* PF3 (trifluorophosphine) [Ama2], at 2 GPa: GW (G₀W₀@r2SCAN) calculated lowest direct bandgap 10.19 eV
* MgSc2HfN4 [P2/m]: r2SCAN meta-GGA calculated lowest direct bandgap 0.172 eV
* CaAl2P2 [P63/mmc]: r2SCAN+D3(BJ) calculated lowest direct bandgap 2.076 eV
* AuBiTe [C2/c]: HSE12 calculated lowest direct bandgap 0.993 eV
* C10H6Br2N2O4 [P-1]: optB88-vdW calculated lowest direct bandgap 1.309 eV
* Sn2Zn2SeTe3 [P3m1]: r2SCANh calculated lowest direct bandgap 1.583 eV
* C3H6N6O5 [P21/c], at 3 GPa: HSE06+D3(BJ) calculated lowest direct bandgap 3.163 eV, direction-averaged hole mass m_h (harmonic mean) 4.841 m_e
* Cu2HgSiSeS2Te [Cm]: DFT (PBEsol) calculated lowest direct bandgap 0.342 eV
* Cu2ZnSnS4 [Pmn21], at 8 GPa: M08-HX calculated lowest direct bandgap 4.510 eV, median of the energy distribution of optical transitions 9.954 eV
* HfSnTe4 [Cmc21]: HSE06 hybrid DFT calculated lowest direct bandgap 0.675 eV
* K3Li2Nb5O15 [P4/mbm], under biaxial strain of +3% in the (110) plane: r2SCAN meta-GGA calculated lowest direct bandgap 2.467 eV; vs observed: unstrained K3Li2Nb5O15 (P4bm): band gap = 3.2 eV (298 K)
* K4WO5 [I4], (110) biaxial strain, ε_∥ = +2%, ε_⊥ = 0: HSE06 hybrid DFT calculated lowest direct bandgap 4.548 eV, strain energy E_s 3.054 meV atom⁻¹, average of the two in-plane principal stresses (tension taken as positive) 1.278 GPa
* HfZr2TiO8 [C222], under biaxial strain of +3% in the (010) plane: HSE06 hybrid DFT calculated lowest direct bandgap 4.202 eV
* GaAlPAs [Pmm2], (001) biaxial strain, ε_∥ = -3%, ε_⊥ = 0: sX-LDA calculated lowest direct bandgap 1.767 eV
* InGaS3 [R3m]: vdW-DF2 calculated lowest direct bandgap 0.698 eV; vs observed: InGaS3 (P61): band gap = 2.73 eV (imaging spectroscopic ellipsometry)
* chalcopyrite silver gallium telluride, +1% uniaxial strain parallel to [110]: r2SCAN meta-GGA calculated lowest direct bandgap 0.707 eV; vs observed: unstrained AgGaTe2 (chalcopyrite, I-42d): band gap = 1.32 eV (direct)